r²SCAN predicts that PClF$_{2}$ (space group P2$_{1}$/m) has an atomic volume of 22.0 Å³/atom. r2SCAN+rVV10 gives RaInPbH (space group Pmn2$_{1}$) an atomic volume of 28.7 Å³/atom. r²SCAN predicts that LuY$_{4}$In$_{3}$ (space group Cmcm) has an atomic volume of 29.0 Å³/atom. r2SCAN+rVV10 predicts that BaCaAs (space group I4/mmm) has an atomic volume of 32.0 Å³/atom. r2SCAN+rVV10 predicts that Cs$_{2}$Br$_{3}$Cl$_{3}$ (space group Pmc2$_{1}$) has an atomic volume of 35.2 Å³/atom. r²SCAN gives Ni$_{2}$BeH$_{2}$ (space group I4/mmm) an atomic volume of 6.5 Å³/atom. r2SCAN+rVV10 gives Ba4PdTe3 (space group Im-3m) an atomic volume of 35.4 Å³/atom. rev-vdW-DF2 gives PbIBr (space group P$\bar{6}$m2) an atomic volume of 34.5 Å³/atom. r2SCAN+rVV10 predicts that Tl$_{3}$SCl (space group Pnma) has an atomic volume of 29.3 Å³/atom. r²SCAN predicts that LiTlSe (space group P4/nmm) has an atomic volume of 24.4 Å³/atom. r2SCAN+U predicts that Na$_{2}$MgNi$_{3}$O$_{8}$ (space group C2/m) has an atomic volume of 10.9 Å³/atom. r2SCAN+rVV10 gives BaAg$_{2}$Se$_{2}$ (space group P6$_{3}$/mmc) an atomic volume of 26.2 Å³/atom. r²SCAN gives TbTaOs$_{2}$ (space group Fm$\bar{3}$m) an atomic volume of 17.5 Å³/atom. r2SCAN+D4 gives ICl (space group Aem2) an atomic volume of 34.9 Å³/atom. Experiment gives ICl (P21/c) a volume of 35.72 Å³/atom (diffraction). r²SCAN gives ZnBe(SeCN)$_{4}$ (space group P2$_{1}$) an atomic volume of 23.1 Å³/atom. r2SCAN+rVV10 gives SnSb (space group R3m) an atomic volume of 28.7 Å³/atom. Experiment gives SnSb (Fm-3m) a volume of 28.79 Å³/atom (diffraction). r²SCAN gives Ti2Ir2ZnSn2 (space group R3m) an atomic volume of 17.4 Å³/atom. r²SCAN predicts that CsNb(PO$_{4}$)$_{2}$ (space group P2$_{1}$/m) has an atomic volume of 17.2 Å³/atom. As measured, CsNb(PO4)2 (C2/m) has a volume of 16.70 Å³/atom (diffraction). HSE predicts that Ti$_{2}$CuAl (space group P4/mmm) has an atomic volume of 15.3 Å³/atom. r2SCAN+rVV10 predicts that Sr$_{2}$PtAgP$_{2}$ (space group Pmma) has an atomic volume of 22.4 Å³/atom. r2SCAN+rVV10 predicts that NaLi$_{2}$F$_{3}$ (space group P$\bar{6}$2m) has an atomic volume of 12.4 Å³/atom. r²SCAN gives Li$_{2}$Al (space group Cmcm) an atomic volume of 16.7 Å³/atom. r2SCAN+rVV10 predicts that FrBaP (space group R$\bar{3}$m) has an atomic volume of 43.7 Å³/atom. r²SCAN predicts that CaRhAlSi2 (space group P4/nmm) has an atomic volume of 17.6 Å³/atom.